Calculated properties

We ran PET-MAD-S 1.6+D3(BJ) (machine-learned potential) on a 2D sheet of rhombohedral WS2 (3L) and found that its cleaving energy is 0.5 J/m^2.

We ran HSE12s on a neutral rhodium vacancy in RhPt2B (Pmmn) (32 atoms/cell) and found that its average DOS within approximately ±0.4 eV of the Fermi level is 0.460 states/eV per atom.

We ran HSE on PbHgS2 (P3m1) and found that its calculated E_gap is 1.4 eV.

We ran r²SCAN on ZrNi3Si2 (P6/mmm) and found that its unit-cell parameter a is 4.969 angstrom and its c is 3.618 angstrom.

When the (10-11) surface of Ba4Zn2In (R-3m) (4.9 Å film) is calculated with r2SCAN+SOC, the surface energy is 0.4 J/m^2.

We ran HSE on substitutional titanium on the scandium site in Ba3Sc2ZrO9 (P-3m1) (site fraction 1/4) and found that its average DOS within approximately ±0.4 eV of the Fermi level is 0.276 states/eV per atom, its spin polarization near the Fermi level is -84.43 %, its cell spin magnetic moment is 3 μ_B and its maximum spin magnetic moment on a single atom is 0.443 μ_B.

We ran HSE on a (100)-oriented slab of CsHSe (around 10 Å in thickness, indices relative to the ordered structure's axes, outermost Cs exchanged for Tl) and found that its calculated minimum direct energy gap is 2.918 eV.

We ran PET-MAD-S 1.6 (machine-learned potential) on RhPt2Bi4 (C2/m) and found that its lowest zone-centre optic mode frequency (negative when imaginary) is 34.22 cm-1.

When HfZrNbN3 (P-6m2) is calculated with HSE, the average DOS within approximately ±0.4 eV of the Fermi level is 0.151 states/eV per atom.

When C substituting for N (site 1 of 8) in In2Ga3Al3N8 (R3m) (3.12% C) is calculated with r²SCAN, the unit-cell parameter a is 3.013 angstrom, the c is 59.76 angstrom, the mean distance between the dopant and its 6 nearest neighbours is 2.132 angstrom and the relative change in volume per atom is 0.402 %.

We ran HSEsol on the (10-10) surface of Fe6SiGe2 (P-62m) (5.6 Å film) and found that its net magnetic moment μ is 1.8 μB/atom.

We ran GGA-PBEsol on substitutional germanium on the silicon site (next to 3 Fe and 6 Ti) in TiFeSi (P-62m) (site fraction 1/9) and found that its cell spin magnetic moment is 6.769 μ_B and its maximum spin magnetic moment on a single atom is 0.890 μ_B.

We ran r²SCAN on substitutional magnesium on the indium site in PtIn2 (Fm-3m) (site fraction 1/16) and found that its unit-cell parameter a is 6.395 angstrom, its mean distance between the dopant and its 4 nearest neighbours is 2.775 angstrom and its relative change in volume per atom is -0.423 %.

When substitutional selenium on the tellurium site (site 2 of 2) in La6GeTe3S2 (C2/m) (site fraction 1/9) is calculated with DFT-LDA, the average DOS within approximately ±0.4 eV of the Fermi level is 0.428 states/eV per atom.

We ran GGA-PBEsol on Pt substituting for Cu in CuF3 (Im-3) (1 in 8) (remark: doubtful) and found that its substitutional energy is -0.8 eV.

When VSn2PtS8 (Cm) is calculated with HSE06+D3(BJ), the net magnetic moment μ is 0.1 μB/atom.

When P substituting for S (site 2 of 2) in ZnIn2S2Se2 (P1) (1 in 10) is calculated with HSE (remark: doubtful: it includes the strain energy of another functional's geometry), the substitutional energy is 2.1 eV.

We ran OFR2 on substitutional tantalum on the tungsten site (site 2 of 3) in V6W5Mo (C2/m) (site fraction 1/10) (remark: doubtful: it includes the strain energy of another functional's geometry) and found that its substitutional energy is 0.3 eV.

When Ru substituting for Hf in 1T-HfSe2 (P-3m1) (11.1% Ru) is calculated with HSE (remark: doubtful: the run may have ended in a false, metastable or unconverged electronic or spin state), the calculated widest gap in the density of states around EF is 0.453 eV and the calculated energy of the lowest unoccupied state relative to the highest occupied state is 0.000 eV. Measurements on undoped HfSe2 (P-3m1) find a band gap of 1.1 eV.

We ran GGA-PBEsol on the (001) surface of Ti2Nb3N5 (C2/m) (14.5 Å film) and found that its surface energy is 2.0 J/m^2.

When MgNi2H3 (Cmce) is calculated with GGA-PBEsol, the average volume per atom is 8 Å³ per atom.

When Al2Si2O7(010) surface (C2/m) (thickness t = 8.1 Å) is calculated with vdW-DF3-opt2, the ionization potential is 7.7 eV.

We ran HSE on the (001) surface of BaZnSe2 (Pnma) (22.8 Å film) and found that its calculated minimum direct energy gap is 2.558 eV.

We ran MACE-MPA-0 (machine-learned potential) on In2BP3(100) surface (I-4m2) (thickness t = 7.5 Å) and found that its surface energy is 0.4 J/m^2.

When a 2D sheet of InGeS3 (P-31m) (4L) is calculated with MS0, the ionization potential is 6.4 eV.

When HfZrTiVTe8 (Cm) is calculated with r2SCAN+D3(BJ), the net magnetic moment μ is 0.1 μB/atom.

When MgZrRh(001) surface (Pnma) (thickness t = 8.2 Å) is calculated with GGA-PBEsol, the surface energy is 1.8 J/m^2.

We ran r²SCAN on a neutral Y vacancy (site 3 of 3) in Y7Pt3 (P63mc) (40-atom cell, Pt-rich) and found that its formation enthalpy is 0.5 eV.

We ran r2SCAN+SOC on Y substituting for Zr (11-fold site) in Zr6Bi2As (P31m) (1 in 18) and found that its average DOS within approximately ±0.4 eV of the Fermi level is 0.721 states/eV per atom.

When YTi6Sn4(10-11) surface (R-3m) (thickness t = 9.6 Å) is calculated with r²SCAN, the average DOS within approximately ±0.2 eV of the Fermi level is 1.084 states/eV per atom.

When Li substituting for Zn in Sc3ZnAl2 (P4/mmm) (1 in 4) is calculated with AM05 (remark: doubtful: it includes the strain energy of another functional's geometry), the substitutional energy is 0.9 eV.

When substitutional zirconium on the tantalum site in Mg2TaN3 (C2/m) (site fraction 1/6) is calculated with HSE (remark: doubtful: it includes the strain energy of another functional's geometry), the substitutional energy is 1.3 eV.